Simulation summary

- α-germanium monosulfide, 2D sheet, 2 layers: rev-vdW-DF2 EA 3.71 eV [expt.: GeS (Pnma): electron affinity 4.11 eV (photoemission ionisation energy minus band gap)]
- Pb4SnSe5 (R-3m), (11-20) surface, 6.4 Å film: PBEsol surface energy γ 0.55 J/m2
- WGeSi (Fmm2): r²SCAN density of states N(E) averaged over approximately EF ± 0.2 eV 0.112 states/eV per atom
- reidite (ZrSiO4) (I41/a): PBE computed band gap 4.17 eV [expt.: ZrSiO4 (amorphous): band gap 6.0 eV]
- Ga2GeTe(11-20) surface (R3m), 8.3 Å film: r2SCAN+D3(BJ) E_vac − E_VBM 4.86 eV
- PdTa2S2Se4 (C2/m): PBE+D3(BJ) average layer-to-layer distance 5.984 angstrom
- Zr3Si3N8 (R3), point defect Cu_i^×, 28-atom cell, from the pure elements: PET-OMat-S (machine-learned potential) E_f 2.07 eV
- delta-titanium hydride(110) surface (Fm-3m), 7.7 Å film: PBEsol surface energy γ 1.89 J/m2
- Ba2ZrSnO6 (Fm-3m), neutral Ba vacancy, 40-atom cell: PBE mean outward relaxation of the nearest neighbours around the defect 0.095 angstrom, largest displacement magnitude among host-lattice atoms 0.095 angstrom
- Ti3AlC (Pm-3m), point defect v_C^×, 35-atom cell, from the pure elements: r²SCAN (remark: doubtful: it includes the strain energy of another functional's geometry) E_f 2.38 eV
- BaSn(001) surface (Cmcm), 7.1 Å film: PBE workfunction 2.78 eV
- potassium tetrafluoroaluminate (KAlF4) (I-4m2), (100) slab, 14.6 Å film: SevenNet-l3i5+D3(BJ) (machine-learned potential) surface energy γ 0.29 J/m2
- SnSi5C6 (Cm), point defect C_i^×, 24-atom cell: PBE computed largest spacing between adjacent energy levels near the Fermi level 0.411 eV, computed energy separation between the highest filled and lowest empty states 0.000 eV
- SnGe4STe4 (R3m): PBEsol formation energy per atom -0.16 eV/atom
- AlBr3 (C2/m), sheet, 1 layer: PBE+D3(BJ) EA 3.00 eV
- hexagonal close-packed cadmium(10-11) surface, 14.3 Å film: PBE (remark: doubtful: the cells may differ in a second way, such as a distortion that only some of them made, so their differences needn't come from the stated change) height difference between the highest and lowest nuclei in the film 12.92 angstrom